Calculated properties

HfZrNi4 (space group F-43m) by DFT-PBEsol => density of states within about 0.2 eV of the Fermi level 0.852 states/eV per atom, shear modulus (Hill average) 87.83 GPa, Young's modulus (Hill average) 228.5 GPa, elastic constant C11 294.1 GPa, elastic constant C12 140.2 GPa, elastic constant C44 95.90 GPa
hexagonal HfZnGa (space group P6_3/mmc, #194) by DFT-PBEsol => density of states within about 0.2 eV of the Fermi level 0.353 states/eV per atom, shear modulus (Hill average) 85.63 GPa, Young's modulus (Hill average) 210.4 GPa, elastic constant C11 240.9 GPa, elastic constant C12 66.15 GPa, elastic constant C13 89.81 GPa
L21 NbCo2Al, under uniaxial strain of -0.5% in the [001] direction by DFT (LDA) => density of states within about 0.2 eV of the Fermi level 0.731 states/eV per atom, mean Fermi velocity 2.290 10⁵ m/s, spin polarisation near the Fermi level 2.81 %, largest spin moment on one atom 0.822 μB [experimental value: unstrained NbCo2Al (Fm-3m): ordered moment 0.67 μB (for Co)]
1T-hafnium(IV) selenide (space group P-3m1, #164), under uniaxial strain of +4.5% in the [1-100] direction by r²SCAN+rVV10 => volume 25.9 Å³/atom